Relaxed structures from a DFT study of interstitial Fe in Ta3N5 (Cmcm)

They can include metastable forms and reference structures, such as a clean host or a free molecule. Learned potentials proposed many of the starting structures, and made any amorphous part.

A periodic cell (FeN50Ta30, charge -2), relaxed in DD-RSH-CAM with forces of up to 0.17 eV/Å left:
81
Lattice="0 -10.2616 0 0 0 10.2984 -9.6807 -5.1308 0" pbc="T T T"
Ta -7.688 -11.615 0.584
Ta -3.919 -11.624 0.584
Ta -5.796 -6.506 0.608
Ta -1.9 -6.474 0.608
Ta -0.027 -1.353 0.62
N -5.814 -12.321 0.762
N -9.655 -12.214 0.757
N -7.768 -7.082 0.758
N -3.841 -7.067 0.762
N -1.973 -1.962 0.766
N -7.781 -9.767 1.236
N -3.795 -9.765 1.235
N -0.006 -9.758 1.22
Fe -5.787 -9.447 1.24
N -1.934 -4.627 1.219
N -5.811 -4.689 1.266
N -5.805 -7.822 2.465
Ta -9.664 -13.347 2.564
N -7.733 -12.684 2.567
Ta -7.802 -8.207 2.562
Ta -3.826 -8.21 2.575
N -1.884 -7.513 2.575
Ta -5.824 -3.149 2.58
Ta -1.976 -3.087 2.568
N -3.904 -2.423 2.575
N -0.051 -2.382 2.573
N -7.757 -9.767 3.927
N -3.88 -9.772 3.937
N -0.008 -9.762 3.933
N -5.825 -4.677 3.944
N -1.953 -4.626 3.927
N -3.869 -7.077 4.349
N -5.821 -12.255 4.399
N -9.673 -12.216 4.39
N -7.731 -7.079 4.353
N -1.951 -1.957 4.383
Ta -7.732 -11.612 4.536
Ta -3.875 -11.629 4.534
Ta -1.916 -6.47 4.527
Ta -0.011 -1.36 4.519
Ta -5.808 -6.498 4.611
Ta -7.742 -8.864 5.753
Ta -3.889 -8.89 5.764
Ta -0.019 -8.884 5.765
Ta -5.814 -3.741 5.773
Ta -1.919 -3.727 5.777
N -7.755 -13.408 5.912
N -9.677 -8.261 5.877
N -5.795 -8.286 5.895
N -1.935 -8.258 5.895
N -3.89 -3.144 5.902
N -7.715 -10.725 6.36
N -3.868 -10.739 6.368
N -9.678 -5.607 6.367
N -5.802 -5.64 6.388
N -1.917 -5.591 6.37
N -5.82 -13.001 7.698
Ta -7.738 -12.271 7.711
Ta -3.856 -12.293 7.71
N -7.743 -7.844 7.737
N -0.001 -7.818 7.719
Ta -9.678 -7.15 7.719
Ta -1.923 -7.12 7.719
N -1.949 -2.713 7.71
N -3.853 -7.846 7.755
Ta -5.805 -7.164 7.776
N -7.784 -10.734 9.048
N -3.842 -10.745 9.047
N -5.812 -5.647 9.079
N -1.924 -5.584 9.075
N -0.016 -0.472 9.077
N -7.738 -13.417 9.516
N -3.9 -3.149 9.524
Ta -7.798 -8.86 9.602
Ta -3.835 -8.885 9.624
N -1.904 -8.261 9.551
N -0.032 -3.123 9.571
Ta -9.672 -14.008 9.681
N -5.797 -8.402 9.694
Ta -5.808 -3.765 9.702
Ta -1.945 -3.721 9.687

A periodic cell (FeN50Ta30, charge -2, net moment 2 μB), relaxed in DD-RSH-CAM with forces of up to 0.20 eV/Å left:
81
Lattice="0 -10.2616 0 0 0 10.2984 -9.6807 -5.1308 0" pbc="T T T"
Ta -7.768 -11.634 0.59
Ta -3.829 -11.644 0.558
Ta -9.678 -6.485 0.606
Ta -1.922 -6.5 0.61
Ta -5.802 -6.505 0.68
N -5.802 -12.082 0.806
N -7.765 -7.086 0.768
N -3.858 -7.073 0.763
N -0.003 -7.119 0.76
N -1.924 -1.985 0.776
N -7.841 -9.773 1.23
N -3.779 -9.778 1.224
N -0.006 -9.77 1.217
N -5.782 -4.617 1.201
N -1.95 -4.642 1.22
Fe -5.808 -9.745 1.331
N -5.812 -7.711 2.505
Ta -9.675 -13.371 2.574
N -7.741 -12.703 2.553
Ta -7.818 -8.22 2.602
Ta -3.827 -8.216 2.577
N -1.893 -7.513 2.581
Ta -5.824 -3.105 2.592
Ta -1.957 -3.109 2.573
N -3.875 -2.42 2.571
N -0.044 -2.393 2.592
N -7.77 -9.772 3.922
N -3.877 -9.767 3.92
N -0.008 -9.766 3.934
N -5.833 -4.662 3.934
N -1.944 -4.637 3.934
N -9.661 -12.22 4.384
N -5.812 -12.227 4.361
N -7.744 -7.083 4.38
N -3.868 -7.08 4.369
N -1.95 -1.954 4.391
Ta -3.86 -11.618 4.519
Ta -1.914 -6.487 4.523
Ta -0.012 -1.347 4.53
Ta -7.742 -11.62 4.554
Ta -5.798 -6.51 4.603
Ta -7.744 -8.857 5.761
Ta -3.873 -8.864 5.757
Ta -0.01 -8.875 5.798
Ta -5.819 -3.763 5.752
Ta -1.932 -3.748 5.781
N -7.731 -13.398 5.898
N -5.809 -8.278 5.889
N -1.926 -8.267 5.871
N -3.89 -3.142 5.889
N -0.012 -3.138 5.881
N -7.717 -10.725 6.361
N -3.863 -10.729 6.356
N -5.789 -5.63 6.388
N -1.911 -5.602 6.374
N -0.003 -0.471 6.375
N -9.665 -12.976 7.712
N -5.809 -12.971 7.719
Ta -7.73 -12.27 7.719
Ta -3.864 -12.278 7.681
N -7.771 -7.858 7.694
N -3.853 -7.853 7.706
Ta -1.92 -7.138 7.724
N -1.953 -2.703 7.708
Ta -0.008 -2.025 7.723
Ta -5.807 -7.187 7.788
N -7.787 -10.727 9.05
N -3.836 -10.723 9.042
N -9.675 -5.606 9.075
N -5.837 -5.637 9.085
N -1.928 -5.604 9.07
N -3.885 -3.132 9.533
N -0.042 -3.127 9.547
N -7.727 -13.394 9.551
Ta -7.789 -8.845 9.582
Ta -3.845 -8.849 9.564
N -1.902 -8.261 9.562
Ta -5.808 -3.783 9.641
Ta -0.003 -8.871 9.678
N -5.809 -8.352 9.693
Ta -1.945 -3.744 9.696

A periodic cell (FeN50Ta30, charge +3, net moment 1 μB), relaxed in DD-RSH-CAM with forces of up to 0.18 eV/Å left:
81
Lattice="0 -10.2616 0 0 0 10.2984 -9.6807 -5.1308 0" pbc="T T T"
Fe -5.808 -10.26 0.003
Ta -9.651 -6.486 0.63
Ta -1.959 -6.491 0.635
Ta -7.822 -11.743 0.733
Ta -3.785 -11.742 0.72
N -7.741 -7.161 0.721
N -3.88 -7.157 0.718
Ta -5.804 -6.488 0.658
N -5.809 -12.135 0.757
N -0.048 -7.093 0.786
N -1.887 -1.964 0.792
N -9.663 -14.908 1.216
N -7.468 -9.81 1.159
N -4.162 -9.81 1.157
N -5.806 -4.625 1.206
N -1.966 -4.647 1.217
N -7.758 -12.726 2.571
Ta -7.728 -8.29 2.578
Ta -3.913 -8.292 2.571
Ta -0.059 -8.283 2.602
N -9.648 -7.61 2.573
N -1.98 -7.62 2.566
N -5.814 -7.524 2.564
Ta -1.9 -3.151 2.606
Ta -5.816 -3.144 2.619
N -3.865 -2.459 2.57
N -9.678 -14.918 3.943
N -7.768 -9.794 3.927
N -3.845 -9.794 3.926
N -1.93 -4.658 3.943
N -5.803 -4.646 3.935
N -5.812 -12.239 4.383
N -7.738 -7.13 4.372
N -3.883 -7.129 4.374
N -0.012 -7.113 4.374
N -1.933 -1.985 4.377
Ta -9.672 -6.511 4.535
Ta -5.807 -6.511 4.534
Ta -1.946 -6.509 4.539
Ta -7.758 -11.641 4.558
Ta -3.863 -11.64 4.555
Ta -7.751 -8.88 5.749
Ta -3.857 -8.88 5.746
Ta -9.669 -14.012 5.765
Ta -5.808 -3.748 5.771
Ta -1.942 -3.748 5.769
N -7.731 -13.391 5.931
N -5.803 -8.281 5.921
N -1.923 -8.277 5.931
N -3.877 -3.129 5.933
N -0.002 -3.144 5.927
N -7.771 -10.727 6.379
N -3.847 -10.726 6.377
N -5.811 -5.613 6.369
N -1.937 -5.603 6.361
N -0.004 -0.47 6.361
N -5.801 -12.996 7.74
N -9.635 -12.901 7.739
Ta -7.702 -12.228 7.732
Ta -3.887 -12.231 7.725
N -7.75 -7.8 7.735
N -3.857 -7.795 7.734
Ta -5.799 -7.114 7.685
Ta -1.875 -7.107 7.702
N -1.967 -2.649 7.731
Ta -0.034 -1.977 7.698
N -7.452 -10.71 9.147
N -4.148 -10.71 9.146
N -9.649 -5.611 9.088
N -5.809 -5.633 9.098
N -1.952 -5.612 9.088
N -5.806 -8.384 9.548
N -1.887 -8.296 9.518
N -0.047 -3.164 9.513
N -7.735 -13.363 9.587
Ta -7.831 -8.778 9.584
Ta -3.793 -8.777 9.571
Ta -5.811 -3.771 9.646
N -3.874 -3.098 9.584
Ta -9.656 -14.03 9.669
Ta -1.964 -3.773 9.674

A periodic cell (FeN50Ta30, charge +3, net moment 5 μB), relaxed in DD-RSH-CAM with forces of up to 0.12 eV/Å left:
81
Lattice="0 -10.2616 0 0 0 10.2984 -9.6807 -5.1308 0" pbc="T T T"
Fe -5.808 -10.26 0.003
Ta -9.644 -6.482 0.635
Ta -5.804 -6.499 0.628
Ta -1.965 -6.485 0.642
Ta -7.865 -11.757 0.742
Ta -3.74 -11.753 0.732
N -7.744 -7.171 0.704
N -3.876 -7.168 0.7
N -5.808 -12.184 0.776
N -0.065 -7.098 0.789
N -1.869 -1.975 0.795
N -9.66 -14.908 1.214
N -7.538 -9.807 1.168
N -4.09 -9.806 1.169
N -5.807 -4.646 1.22
N -1.965 -4.647 1.217
N -7.768 -12.726 2.568
Ta -7.725 -8.298 2.572
Ta -3.913 -8.301 2.569
Ta -0.069 -8.29 2.615
N -9.645 -7.6 2.578
N -1.98 -7.612 2.571
N -5.812 -7.537 2.552
Ta -1.887 -3.157 2.619
Ta -5.814 -3.139 2.597
N -3.852 -2.456 2.567
N -7.755 -9.795 3.928
N -3.858 -9.794 3.929
N -0.001 -9.789 3.943
N -1.926 -4.659 3.943
N -5.8 -4.647 3.936
N -5.811 -12.238 4.371
N -7.736 -7.131 4.377
N -3.883 -7.13 4.38
N -0.011 -7.114 4.378
N -1.931 -1.986 4.381
Ta -9.667 -6.515 4.535
Ta -5.807 -6.506 4.537
Ta -1.95 -6.513 4.539
Ta -7.751 -11.644 4.561
Ta -3.869 -11.643 4.56
Ta -7.746 -8.877 5.745
Ta -3.864 -8.877 5.744
Ta -9.665 -14.008 5.765
Ta -5.808 -3.753 5.767
Ta -1.948 -3.744 5.77
N -7.731 -13.391 5.925
N -5.804 -8.282 5.933
N -1.923 -8.275 5.927
N -3.879 -3.128 5.927
N -0.003 -3.142 5.923
N -7.757 -10.727 6.375
N -3.86 -10.726 6.376
N -5.815 -5.611 6.369
N -1.933 -5.601 6.361
N -0.008 -0.469 6.362
N -9.636 -12.908 7.733
Ta -7.702 -12.219 7.735
Ta -3.89 -12.222 7.732
N -7.763 -7.803 7.737
N -3.847 -7.794 7.737
Ta -5.801 -7.119 7.707
Ta -1.865 -7.099 7.689
N -1.97 -2.658 7.726
Ta -0.047 -1.971 7.686
N -5.803 -12.983 7.752
N -7.525 -10.714 9.136
N -4.077 -10.713 9.136
N -9.65 -5.612 9.088
N -5.808 -5.613 9.085
N -1.955 -5.613 9.09
N -5.807 -8.336 9.529
N -1.869 -8.292 9.515
N -0.065 -3.153 9.509
N -7.739 -13.352 9.604
Ta -7.875 -8.767 9.572
Ta -3.75 -8.764 9.563
N -3.871 -3.088 9.601
Ta -9.65 -14.036 9.662
Ta -5.811 -3.76 9.677
Ta -1.971 -3.777 9.669

A periodic cell (FeN50Ta30, net moment 2 μB), relaxed in DD-RSH-CAM with forces of up to 0.16 eV/Å left:
81
Lattice="0 -10.2616 0 0 0 10.2984 -9.6807 -5.1308 0" pbc="T T T"
Ta -3.83 -11.655 0.567
Ta -7.774 -11.648 0.571
Ta -5.809 -6.507 0.646
Ta -1.929 -6.49 0.621
Ta -0.006 -1.357 0.61
N -5.806 -12.084 0.817
N -7.76 -7.087 0.774
N -3.863 -7.083 0.767
N -0.011 -7.121 0.759
N -1.924 -1.994 0.765
N -7.843 -9.769 1.23
N -3.784 -9.777 1.225
N -0.015 -9.768 1.213
N -5.809 -4.621 1.193
N -1.933 -4.638 1.216
Fe -5.812 -9.848 1.411
N -5.81 -7.715 2.502
N -7.745 -12.704 2.567
Ta -7.804 -8.209 2.587
Ta -3.83 -8.212 2.579
Ta 0 -8.239 2.561
N -1.903 -7.511 2.578
Ta -5.818 -3.119 2.592
Ta -1.952 -3.112 2.575
N -3.879 -2.437 2.573
N -0.043 -2.387 2.593
N -7.728 -9.774 3.926
N -3.879 -9.774 3.926
N -0.003 -9.767 3.935
N -5.81 -4.66 3.933
N -1.928 -4.637 3.934
N -9.677 -12.226 4.387
N -5.815 -12.247 4.378
N -7.738 -7.088 4.374
N -3.876 -7.092 4.369
N -1.948 -1.965 4.396
Ta -7.751 -11.628 4.532
Ta -3.865 -11.628 4.525
Ta -1.922 -6.485 4.533
Ta -0.01 -1.355 4.523
Ta -5.806 -6.495 4.589
Ta -7.741 -8.879 5.749
Ta -3.875 -8.882 5.752
Ta -0.015 -8.882 5.764
Ta -5.813 -3.745 5.762
Ta -1.928 -3.744 5.767
N -7.742 -13.404 5.911
N -9.673 -8.271 5.902
N -5.804 -8.274 5.913
N -1.937 -8.268 5.905
N -3.88 -3.147 5.907
N -7.734 -10.73 6.356
N -3.884 -10.733 6.356
N -5.804 -5.618 6.374
N -1.933 -5.595 6.367
N -0.013 -0.467 6.369
N -5.81 -12.964 7.716
N -9.672 -12.939 7.718
Ta -7.737 -12.262 7.706
Ta -3.857 -12.27 7.699
N -7.741 -7.82 7.724
N -3.867 -7.825 7.732
Ta -9.679 -7.129 7.714
Ta -1.917 -7.119 7.727
N -1.942 -2.675 7.704
Ta -5.802 -7.15 7.753
N -7.763 -10.722 9.059
N -3.841 -10.727 9.056
N -9.674 -5.602 9.075
N -5.811 -5.62 9.077
N -1.925 -5.599 9.074
N -7.732 -13.396 9.53
N -1.911 -8.261 9.537
N -3.885 -3.139 9.518
N -0.026 -3.127 9.524
Ta -7.79 -8.858 9.613
Ta -3.843 -8.867 9.605
N -5.806 -8.323 9.619
Ta -5.809 -3.775 9.649
Ta -0.006 -8.88 9.673
Ta -1.935 -3.745 9.687
